Computed values

* AgSnSe2 (R-3m): DFT (PBE) density of states within about 0.4 eV of the Fermi level 0.276 states/eV per atom
* sodium selenate (Na₂SeO₄) (No. 70): DFT (PBE) volume 14.6 Å³ per atom [experiment: volume = 13.94 Å³/atom (diffraction)]
* In₂AlGaAs₃Sb (No. 25): DFT-LDA volume 26.2 Å³ per atom
* (101̄0) 4H-zinc sulfide surface, t_film = 13.3 Å: PBEsol+D3 electron affinity 3.87 eV [experiment: ZnS (cubic, F-43m): electron affinity = 3.9 eV (298 K)]
* ordered Mg₂Si₀.₂₅Ge₀.₇₅ (No. 221): DFT (PBE) bulk modulus 52 GPa
* FeCo₄ (No. 139): DFT (PBEsol) volume 10.5 Å³ per atom
* SnGeSi₂O₈ (No. 5): DFT (PBE) theoretical band gap 3.34 eV
* GeSi5C5Sn (P3m1): MACE-MPA-0 (machine-learned potential) energy of formation 0.15 eV per atom
* MgPb (C2/m), (100) surface, 5.5 Å film: EAM (force field) surface energy 0.41 J/m²
* (112̄0) TiTaCN surface (No. 160), t_film = 9.2 Å: DFT (PBEsol) density of states within about 0.2 eV of the Fermi level 0.344 states/eV per atom
* Zr5C2N3 (R-3m), Cl substituting for C, 1 in 8: DFT-LDA (remark: doubtful: it includes the strain energy of another functional's geometry) substitution energy 0.99 eV
* NbVN₂ (No. 25), neutral N self-interstitial (Nᵢ), 32 atoms per supercell: DFT (PBE) density of states within about 0.4 eV of the Fermi level 0.200 states/eV per atom